Computed values

NiCu (P6_3/mmc), neutral Cu antisite on the Ni site, 36-atom simulation cell, Cu-rich chemical potentials by r2SCAN+rVV10 (remark: doubtful: it includes the strain energy of another functional's geometry) => formation energy -0.18 eV
Zn2HfO4 (Pbam), (010) slab, film 14.4 angstroms in thickness by DFT (r2SCAN) => surface energy γ 0.55 J m-2
Ti3SiN2 (P6_3/mmc) by HISS => DOS within ~0.4 eV of E_F 0.269 states/eV per atom
Zr2MnIr2NiAl2 (P-4m2) by hybrid DFT (HSE06) => DOS within ~0.4 eV of E_F 0.291 states/eV per atom
BaCaBiBr (R-3m), (10-11) slab, film 9.0 angstroms in thickness by DFT-PBEsol => CBM depth below vacuum 2.13 eV
ScIrRh6 (Fm-3m), Lu substituting for Sc, 1 of 4 replaced by hybrid DFT (HSE06) => DOS within ~0.4 eV of E_F 0.616 states/eV per atom
TaNbMoAl9 (Fmm2), neutral interstitial H, 36-atom cell, μ_i = μ_i(pure element) by DFT (r2SCAN) => formation energy 1.15 eV
zinc-blende ZnPo, (110) slab, film 15.5 angstroms in thickness by HISS => calculated direct gap E_g,dir 1.413 eV
Nb6WAl (Pm-3), Ga substituting for Al, 1 of 4 replaced by DFT-PBEsol => substitution energy -0.16 eV
NiHfAs2, (001)-oriented slab, thickness t ≈ 13 Å (ordered-cell indices), Sb substitution at the outermost As sites by DFT (LDA) => DOS within ~0.2 eV of E_F 0.449 states/eV per atom
Sc4Pt2Zn (R-3m), Ti substituting for Sc (11-fold site), 1 of 16 replaced by r2SCAN+SOC => DOS within ~0.4 eV of E_F 0.652 states/eV per atom
BeZn3Se4 (P-43m) by PET-MAD-S 1.6 (machine-learned potential) => G_VRH 35.20 GPa, modulus of elasticity (Hill average) 89.16 GPa, elastic modulus C11 94.51 GPa, elastic modulus C12 48.27 GPa, elastic modulus C44 46.65 GPa, Poisson's ratio (Voigt–Reuss–Hill average) 0.267
LiCN4H2O, Si substituting for C in a sheet, 1 of 4 replaced by HISS => calculated largest eigenvalue gap in the neighborhood of the Fermi level 4.773 eV, calculated occupied-unoccupied gap 4.773 eV
gurimite (barium orthovanadate) by HISS => calculated largest eigenvalue gap in the neighborhood of the Fermi level 6.338 eV, calculated occupied-unoccupied gap 6.338 eV; vs expt.: optical gap 3.57 eV (powder, diffuse reflectance edge)
Ga8N7P (Cm), neutral N vacancy (site 5 of 5), 32-atom cell by DFT (r2SCAN) => average displacement of first-nearest-neighbor atoms away from the defect site -0.037 angstrom, maximum atomic displacement in the host lattice 0.207 angstrom
YSi3 (I4/mmm), Bi substituting for Y (12-fold site), 1 of 8 replaced by r2SCAN+D3(BJ) (remark: doubtful) => substitution energy 4.82 eV
InGa4Te7 (Pmn21), neutral Ga-on-Te antisite (site 4 of 4), 24-atom cell, from the pure elements by SCAN (remark: doubtful: it includes the strain energy of another functional's geometry) => formation energy 1.00 eV
NbW6Mo5 (Immm), (001) slab, film 6.7 angstroms in thickness by r2SCAN+SOC (remark: doubtful: it includes the strain energy of another functional's geometry) => surface energy γ 3.40 J m-2
KRbMnF5 (Pmmm) by PBEsol+DMFT => maximum dynamically screened moment of a d shell in the paramagnetic state 3.913 Bohr magnetons, max. instantaneous d moment 3.965 Bohr magnetons
Ga3AlN2Sb2 (P1), neutral Ga vacancy (site 1 of 6), 32-atom cell by r2SCAN+SOC => DOS within ~0.4 eV of E_F 0.182 states/eV per atom
L12 CrPt3 (Pm-3m), Au substituting for Pt, 1 of 24 replaced by hybrid DFT (HSE06) => DOS within ~0.4 eV of E_F 0.688 states/eV per atom, electron spin polarization in an energy window around E_F 22.87 %, total spin moment per cell 27.04 Bohr magnetons, highest spin magnetic moment among all atomic sites 3.447 Bohr magnetons
Zr5C3N2 (C2/m), Mo substituting for Zr (site 3 of 3), 1 in 15 by mBEEF (remark: doubtful: it includes the strain energy of another functional's geometry) => substitution energy 3.11 eV
YCo2Ge2 (P4/nmm) by DFT (r2SCAN) => unit-cell edge length a 4.004 angstrom, c 9.639 angstrom, density ρ 7.564 g/cm³, mean nearest-neighbour distance 2.485 angstrom, shortest interatomic distance d_min 2.326 angstrom
CaPtAs (Pmc2_1), Ba substituting for Ca (next to 4 As and 6 Pt), 1 of 8 replaced by DFT (LDA) (remark: doubtful: it includes the strain energy of another functional's geometry) => substitution energy 0.62 eV
HfZr3Se8 (R-3m), neutral Hf antisite on the Zr site, 24-atom cell, μ_i = μ_i(pure element) by rev-vdW-DF2 (remark: doubtful: it includes the strain energy of another functional's geometry) => formation energy -0.05 eV
K2PdNiH6 (P-3m1), neutral Ni self-interstitial, 30-atom cell, μ_i = μ_i(pure element) by DFT (r2SCAN) => formation energy 1.24 eV
antiperovskite La3InN (Pm-3m), neutral La vacancy, 40-atom cell by DFT (LDA) => DOS within ~0.4 eV of E_F 0.588 states/eV per atom
Cu5Ge (R32), Zn substituting for Ge, 1 of 4 replaced by revTPSS => DOS within ~0.4 eV of E_F 0.285 states/eV per atom
In4GaN5 (Imm2), (100) slab, film 3.4 angstroms in thickness by r2SCAN+SOC => ionization potential (IP) 5.44 eV
Ru3IrCu2Al6 (P4/mmm), neutral Ir-site vacancy, 48-atom cell, μ_i = μ_i(pure element) by DFT (r2SCAN) => formation energy 1.58 eV
Bi2OS2 (Cmc2_1), neutral S-site vacancy (3-fold site), 30-atom cell, μ_i = μ_i(pure element) by DFT-PBEsol => formation energy 1.81 eV
GaAl2P2As (I-4m2) by hybrid DFT (HSE06) (remark: doubtful: it includes the strain energy of another functional's geometry) => formation energy from the elements -0.62 eV/atom